Compound, Space group, System, experiment, Theory, Remark, Top optical phonon [cm⁻¹]
Bi2CoAlO6, #123, -, -, CHGNet 0.3.0 (machine-learned potential), without LO-TO splitting, 563
K2CaSiO4, #121, -, -, SevenNet-0 (machine-learned potential), without LO-TO splitting, 839
L10 NiFe, -, -, -, revPBE, without LO-TO splitting, 280
HfV3N4, P4/mmm, -, -, SevenNet-l3i5 (machine-learned potential), without LO-TO splitting, 634
Sb2Te3, #166, -, "highest zone-centre phonon = 165 cm⁻¹ (rhombohedral, Raman spectroscopy)", SevenNet-0+D3(BJ) (machine-learned potential), without LO-TO splitting, 168
YNbPt2, #38, -, -, SevenNet-0 (machine-learned potential), without LO-TO splitting, 161
AuAgTe4, P2/c, -, "highest zone-centre phonon = 158 cm⁻¹ (300 K, polarized Raman)", PET-OMAD-S+D3(BJ) (machine-learned potential), doubtful: it relaxed to a cell whose proportions differ from the given one's by over 8%; without LO-TO splitting, 151
GaGeSbTe4, #119, -, -, PET-OMAD-S (machine-learned potential), without LO-TO splitting, 144
wurtzite AlN, #186, +1% strain applied along the [0001] axis, "AlN (F-43m): highest zone-centre phonon = 646 cm⁻¹ (film, infrared spectroscopic ellipsometry)", DFT (PBEsol), without LO-TO splitting, 708
NaSbSTe, #25, -, -, PET-OMAD-S (machine-learned potential), without LO-TO splitting, 301
AsGa3N2Sb2, #8, -, -, MACE-MPA-0 (machine-learned potential), without LO-TO splitting, 390
BaAl2HfO6, #123, -, -, DFT (PBEsol), without LO-TO splitting, 866
TaAg, #65, cell parameters taken from WAg, -, DFT (PBE), without LO-TO splitting, 174
NaLi2Bi3S6, #12, -, -, DFT (r2SCAN), without LO-TO splitting, 263
NbO2, #225, pressure: 6 GPa, -, DFT (PBEsol), without LO-TO splitting, 540
Ta4InAlC2, #187, -, -, PET-OMat-S (machine-learned potential), without LO-TO splitting, 662